At the DFT-PBEsol level, monoclinic InAl2GaP3Sb (Pm) shows a Hill shear modulus of 36.51 GPa, a Hill Young's modulus EH of 93.18 GPa, a max. Γ phonon freq. (computed cell) of 427.8 cm-1, a mixing enthalpy with respect to Pm InGa3P3Sb and Pm InAl3P3Sb of 2.322 meV/atom, a Poisson's ratio (Hill) of 0.276 and a theoretical Vickers hardness (Hv, empirical model) of 5.513 GPa.
According to PET-OMat-S (machine-learned potential), monoclinic Sr4Mg3Zn2 (C2/m) has a Hill shear modulus of 11.03 GPa, a Hill Young's modulus EH of 28.01 GPa, a Poisson's ratio (Hill) of 0.270, a longitudinal wave velocity of the polycrystalline aggregate of 3.393 km/s, a polycrystalline transverse sound velocity of 1.906 km/s and a θD from the mean sound velocity of 195.6 K.
At the PET-OMat-S (machine-learned potential) level, monoclinic CsK3NiO4 (Cm) shows a Hill shear modulus of 8.41 GPa, a Hill Young's modulus EH of 21.99 GPa, a max. Γ phonon freq. (computed cell) of 571.3 cm-1, a mixing enthalpy with respect to C2/m Cs4NiO4 and C2/m K4NiO4 of 10.83 meV/atom, a Poisson's ratio (Hill) of 0.307 and a longitudinal wave velocity of the polycrystalline aggregate of 3.023 km/s.
According to PET-OMat-S (machine-learned potential), tetragonal SrAu2ZnGa (I-4m2) has a Hill shear modulus of 11.88 GPa, a Hill Young's modulus EH of 33.49 GPa, a C11 of 72.05 GPa, a C12 of 51.62 GPa, a C13 of 58.02 GPa and a C33 of 76.41 GPa.
When Ti5C2N3 (alloy, Fm-3m) is measured, the Young's modulus is 459 GPa (298 K, sound velocity) and the Poisson's ratio is 0.212 (298 K, sound velocity). When TiC0.40N0.60 (alloy, Fm-3m) is measured, the shear modulus is 199 GPa (296 K, surface Brillouin scattering). At the PET-MAD-S 1.6 (machine-learned potential) level, orthorhombic Ti5C2N3 (Immm) shows a Hill shear modulus of 169.1 GPa, a Hill Young's modulus EH of 416.5 GPa, a Poisson's ratio (Hill) of 0.231, a longitudinal wave velocity of the polycrystalline aggregate of 9.682 km/s, a polycrystalline transverse sound velocity of 5.724 km/s and a θD from the mean sound velocity of 881.5 K.
According to PET-OMat-S (machine-learned potential), orthorhombic MnPdCoNi5 (Amm2) has a Hill shear modulus of 72.19 GPa, a Hill Young's modulus EH of 191.3 GPa, a max. Γ phonon freq. (computed cell) of 279.6 cm-1, a mixing enthalpy with respect to P-6m2 MnPdNi6 and P-6m2 MnPdCo6 of -2.511 meV/atom, a Poisson's ratio (Hill) of 0.325 and a longitudinal wave velocity of the polycrystalline aggregate of 5.523 km/s.
According to PET-MAD-S 1.6 (machine-learned potential), monoclinic MgZnCdS2Se (Cc) has a Hill shear modulus of 21.08 GPa, a Hill Young's modulus EH of 56.62 GPa, a max. Γ phonon freq. (computed cell) of 342.8 cm-1, a mixing enthalpy with respect to Cmc21 Mg2CdS2Se and Cmc21 Zn2CdS2Se of 3.842 meV/atom, a Poisson's ratio (Hill) of 0.343 and a longitudinal wave velocity of the polycrystalline aggregate of 4.653 km/s.
At the vdW-DF3-opt2 level, HgGa2S2Se2 (C2) shows a Hill shear modulus of 20.87 GPa, a Hill Young's modulus EH of 53.31 GPa and a Poisson's ratio (Hill) of 0.277.
According to MACE-MPA-0+D3(BJ) (machine-learned potential), Sr4MgZnAs4 (Cm) has a Hill shear modulus of 24.73 GPa, a Hill Young's modulus EH of 62.82 GPa, a max. Γ phonon freq. (computed cell) of 277.2 cm-1, a Poisson's ratio (Hill) of 0.270, a longitudinal wave velocity of the polycrystalline aggregate of 4.147 km/s and a polycrystalline transverse sound velocity of 2.327 km/s.
At the MACE-MPA-0 (machine-learned potential) level, tetragonal Ta8V3Mo (I4mm) shows a Hill shear modulus of 43.64 GPa, a Hill Young's modulus EH of 122.2 GPa, a max. Γ phonon freq. (computed cell) of 195.4 cm-1, a mixing enthalpy with respect to P4/mmm Ta2Mo and P4/mmm Ta2V of -0.184 meV/atom, a Poisson's ratio (Hill) of 0.400 and a longitudinal wave velocity of the polycrystalline aggregate of 4.325 km/s.
At the MACE-MPA-0 (machine-learned potential) level, cubic Be3HgTe4 (P-43m) shows a Hill shear modulus of 31.80 GPa, a Hill Young's modulus EH of 81.40 GPa, a C11 of 90.92 GPa, a C12 of 46.93 GPa, a C44 of 40.72 GPa and a Poisson's ratio (Hill) of 0.280.
At the PET-OMat-S (machine-learned potential) level, Sr4Sn2SbP3 (Cm) shows a Hill shear modulus of 13.24 GPa, a Hill Young's modulus EH of 35.44 GPa, a max. Γ phonon freq. (computed cell) of 288.8 cm-1, a mixing enthalpy with respect to Cmc21 Sr2SnSb2 and Cmc21 Sr2SnP2 of 12.01 meV/atom, a Poisson's ratio (Hill) of 0.339 and a longitudinal wave velocity of the polycrystalline aggregate of 3.490 km/s.
According to PET-OMAD-S (machine-learned potential), rhombohedral Hf2Nb2TiC5 (R-3m) has a Hill shear modulus of 166.5 GPa, a Hill Young's modulus EH of 409.1 GPa, a C11 of 461.6 GPa, a C12 of 136.4 GPa, a C13 of 156.9 GPa and a C33 of 437.7 GPa.
According to DFT-PBEsol, monoclinic In2AlGaP2As2 (P2) has a Hill shear modulus of 35.72 GPa, a Hill Young's modulus EH of 91.35 GPa, a mixing enthalpy with respect to P2221 InGaPAs and P2221 InAlPAs of 1.133 meV/atom, a Poisson's ratio (Hill) of 0.279, a theoretical Vickers hardness (Hv, empirical model) of 5.394 GPa and a longitudinal wave velocity of the polycrystalline aggregate of 5.000 km/s.
According to PET-OMAD-S (machine-learned potential), orthorhombic Ti5Re3 (Pmm2) has a Hill shear modulus of 68.68 GPa, a Hill Young's modulus EH of 180.9 GPa, a Poisson's ratio (Hill) of 0.317, a longitudinal wave velocity of the polycrystalline aggregate of 4.866 km/s, a polycrystalline transverse sound velocity of 2.520 km/s and a θD from the mean sound velocity of 338.2 K.
According to MACE-MPA-0 (machine-learned potential), Pd3Te (I-4) has a Hill shear modulus of 11.60 GPa, a Hill Young's modulus EH of 33.74 GPa, a C11 of 133.9 GPa, a C12 of 117.7 GPa, a C13 of 114.4 GPa and a C33 of 134.3 GPa.